Benchmark for GdFe3 (R-3m)

### Formation energy
| source | value | notes |
|---|---|---|
| expt. | -37.2 kJ/mol, or -0.0964 eV per atom | formation enthalpy, at 298 K, by solution calorimetry |
| expt. | -37.2 kJ/mol, or -0.09639 eV/atom | formation enthalpy, 298 K, solution calorimetry in molten Al |
| PET-OMat-S (machine-learned potential) | -0.001 eV/atom | calculated |
| PBEsol | -0.001 eV/atom | calculated |

### Lattice constant c
| source | value | notes |
|---|---|---|
| expt. | 24.7 Å | rhombohedral |
| expt. | 24.62 Å | diffraction |
| PBEsol | 23.86 Å | calculated |

### Lattice constant a
| source | value | notes |
|---|---|---|
| expt. | 5.157 Å | rhombohedral |
| expt. | 5.165 Å | PuNi3 type, X-ray diffraction |
| expt. | 5.148 Å | diffraction |
| PBEsol | 4.977 Å | calculated |